DFT results

Task: estimate the r²SCAN+U result for MnO(OH)2 in P1.
Answer: formation energy -1.44 eV per atom

Q: What does r2SCAN give for Ba$_{3}$Ge$_{15}$Si$_{8}$ in Pm$\bar{3}$n?
A: The magnetic moment is 0.00 μB per atom.

Task: estimate the r2SCAN result for RbCd(CO$_{3}$)F in P$\bar{6}$m2.
Answer: magnetic moment 0.00 μB per atom

Q: What does r²SCAN linear response, Monte Carlo give for CsCoFeO4 in I-4 (transition: Curie)?
A: The Curie temperature by linear response is 1578 K.

Task: estimate the HSE06+D3 result for (ICl$_{3}$O)(Cl$_{2}$) in Cm.
Answer: formation energy -0.09 eV per atom

Task: estimate the PBE result for PdP$_{2}$O$_{6}$ in I4$_{1}$22.
Answer: volume 28.8 Å³ per atom
As measured, PdP2O6 (Pmna) has a volume of 13.41 Å³/atom (diffraction).

Q: What does HSE06 give for MoTeSe in P3m1?
A: The computed least direct gap is 0.46 eV.

Task: estimate the PBEsol+DMFT at 600 K with a fixed double counting result for Co$_{2}$Ni$_{3}$Zn$_{5}$ in P4/mmm (double counting: fixed, kelvin: 600).
Answer: magnetic ions' share of the states at the poorer edge of the gap by DMFT, taken as 0 if there is no gap or a wide band sets it 0.0 %

Task: estimate the r2SCAN result for LiGe in I41/a.
Answer: shear modulus 28 GPa and Young's modulus 70 GPa

Task: estimate the r2SCAN result for rubidium manganese tribromide in P6$_{3}$/mmc.
Answer: density 4.01 g/cm³, energy above competing phases -17 meV/atom and cohesive energy 3.17 eV/atom
Measurements on it find a density of 4 g/cm³ (CsNiCl3 type, X-ray diffraction).

Q: What does r²SCAN+rVV10 give for Cs$_{2}$PdF$_{4}$ in I4/mmm?
A: The bulk modulus is 21 GPa.

Task: estimate the r2SCAN result for MnAu in P4/mmm.
Answer: computed band gap 0.00 eV
As measured, MnAu (phase not stated) has a band gap of 0 eV (metallic, no gap).

Q: What does PBE give for K$_{2}$MnP in P4/nmm?
A: The density is 1.86 g/cm³, the energy above competing phases is 17 meV/atom, the cohesive energy is 2.61 eV/atom and the states at Fermi level is 0.41 per eV per atom.

Task: estimate the r²SCAN+rVV10 result for Cs2SeCl6 in Fm-3m.
Answer: formation energy -1.45 eV per atom

Q: What does r2SCAN give for Ca$_{2}$BC$_{2}$ in I4/mmm?
A: The density is 2.47 g/cm³, the cohesive energy is 5.26 eV/atom and the states at Fermi level is 0.47 per eV per atom.

Q: What does r²SCAN+rVV10 give for IrSbSe$_{2}$S in Pnma?
A: The magnetic moment is 0.00 μB per atom.

Q: What does r²SCAN+rVV10 give for ordered ZrBr$_{1.5}$Cl$_{0.5}$ in Cm?
A: The computed band gap is 0.52 eV.

Task: estimate the r²SCAN+rVV10 result for ordered CsI$_{0.5}$Br$_{2.5}$ in R$\bar{3}$m.
Answer: computed least direct gap 2.24 eV

Q: What does r²SCAN+U give for V7O15 in C2/m?
A: The density is 3.83 g/cm³, the energy above competing phases is 64 meV/atom and the states at Fermi level is 0.13 per eV per atom.

Q: What does r2SCAN give for MnIr$_{2}$Al$_{4}$ in Immm?
A: The largest atomic moment is 2.45 μB, the magnetisation is 0.00 T, the size of the spin polarisation at Fermi level is 0.0 % and the lead of parallel spins over the best other order is -25 meV per magnetic atom.

Task: estimate the a switching path (energies and Berry phases in r²SCAN) result for rhombohedral BiAlO3 in R3c.
Answer: ideal switching field 6.9 MV/cm

Task: estimate the PBE result for lead diiodide in P4$_{2}$/nmc.
Answer: formation energy -0.56 eV per atom
As measured, PbI2 (P-3m1) has a formation enthalpy of -175.5 kJ/mol, or -0.6063 eV/atom (standard enthalpy quoted from a thermochemical table).

Task: estimate the r²SCAN+U result for CuFeO(AsO$_{4}$) in C2/c.
Answer: largest altermagnetic splitting 0.33 eV, mean altermagnetic splitting 0.065 eV and lead of the best altermagnetic order over the best other 17.1 meV per magnetic atom

Q: What does r2SCAN give for MnIF$_{7}$ in P4/nmm?
A: The volume is 14.3 Å³ per atom.

Q: What does r2SCAN give for Mn9Be5Si13 in I4mm?
A: The density is 5.33 g/cm³, the energy above competing phases is 8 meV/atom, the cohesive energy is 4.29 eV/atom and the states at Fermi level is 0.28 per eV per atom.

Task: estimate the r²SCAN+rVV10 result for Na4SnSe4 in P-421c.
Answer: density 3.68 g/cm³, energy above competing phases -32 meV/atom and cohesive energy 3.17 eV/atom
In the lab, Na4SnSe4 (tetragonal) shows a density of 3.607 g/cm³ (single crystal, calculated from X-ray cell).

Task: estimate the r2SCAN result for BiCuW$_{2}$O$_{8}$ in P$\bar{1}$.
Answer: volume 13.3 Å³ per atom
Measurements on BiCuW2O8 (P1) find a volume of 13.12 Å³/atom (diffraction).

Q: What does HSEsol give for K2LiScP2 in P-4m2?
A: The magnetic moment is 0.00 μB per atom.

Q: What does r²SCAN+rVV10 give for V$_{4}$TeS$_{8}$Br$_{4}$ in Pmmn?
A: The formation energy is -0.82 eV per atom.

Q: What does r²SCAN+rVV10 give for Li4NBr in R-3m?
A: The formation energy is -0.90 eV per atom.

Task: estimate the r2SCAN result for KCuMn$_{3}$Se$_{4}$ in Cmme.
Answer: density 4.08 g/cm³ and cohesive energy 3.65 eV/atom

Task: estimate the r2SCAN result for VCoNi5 in Cm.
Answer: volume 10.8 Å³ per atom